MgSbSe2I [C2/m], +1.6% uniaxial strain along [100] | HSE06 | calculated electronic band gap: 1.94 eV
pyrite-type zinc dioxide, biaxial ε_∥ = +2%, (001) plane | r2SCAN | calculated electronic band gap: 2.75 eV; vs measured: ZnO2 (Pa-3): band gap = 4.6 eV (nanostructure, optical absorption)
Ag2GeTe3 [Cm, no. 8] | HSE12+SOC | calculated electronic band gap: 0.00 eV; vs measured: Ag2GeTe3 (phase not stated): band gap = 0.25 eV (thermal gap, transport)
CsMg4Sb3 [P4/mmm, no. 123] | HSE06 | calculated electronic band gap: 1.45 eV
RbNaTiO3 [Cmcm, no. 63] | HSE06 | calculated electronic band gap: 5.39 eV
ZnCP2 [R-3m, no. 166] | HSE06 | calculated electronic band gap: 0.00 eV
RuWO5 [I4mm] | HSE06 | calculated electronic band gap: 0.00 eV
B2PAs [Pmc2_1, no. 26] | PBEsol+D3(BJ) | calculated electronic band gap: 0.67 eV